DFT results

1. Heusler Mn2VGa in Fm-3m, cubic: rev-vdW-DF2 cell volume per atom 12.0 Å3/atom; vs expt.: volume 14.15 Å³/atom (diffraction)
2. rhombohedral CsGeI3: DFT-PBE cell volume per atom 45.8 Å3/atom; vs expt.: volume 42.79 Å³/atom (293 K, diffraction)
3. LiSrBO3 in P21/c, monoclinic: B3LYP cell volume per atom 12.1 Å3/atom; vs expt.: volume 11.64 Å³/atom (diffraction)
4. SnF4 in I4/mmm: r2SCANh cell volume per atom 12.9 Å3/atom; vs expt.: volume 13.01 Å³/atom (diffraction)
5. rock-salt LiCl in Fm-3m: B3LYP cell volume per atom 17.3 Å3/atom; vs expt.: volume 17.00 Å³/atom (diffraction)
6. marcasite-type RuSb2: rev-vdW-DF2 cell volume per atom 21.6 Å3/atom; vs expt.: volume 21.05 Å³/atom (diffraction)
7. ZrSe3 in P21/m, monoclinic: r2SCAN-L cell volume per atom 25.0 Å3/atom; vs expt.: volume 23.74 Å³/atom (diffraction)
8. orthorhombic BaBr2 in Pnma: optB88-vdW cell volume per atom 33.9 Å3/atom; vs expt.: volume 33.90 Å³/atom (diffraction)
9. α-WB: revPBE cell volume per atom 10.6 Å3/atom; vs expt.: volume 10.27 Å³/atom (diffraction)
10. green phase BaDy2CuO5: RPBE cell volume per atom 14.5 Å3/atom; vs expt.: volume 13.81 Å³/atom (diffraction)
11. In6S7 in P21/m, monoclinic: r2SCAN+rVV10 cell volume per atom 22.9 Å3/atom; vs expt.: volume 22.86 Å³/atom (diffraction)
12. rock-salt NaBr in Fm-3m, cubic: DFT (r2SCAN) cell volume per atom 26.3 Å3/atom; vs expt.: volume 26.65 Å³/atom (305 K, diffraction)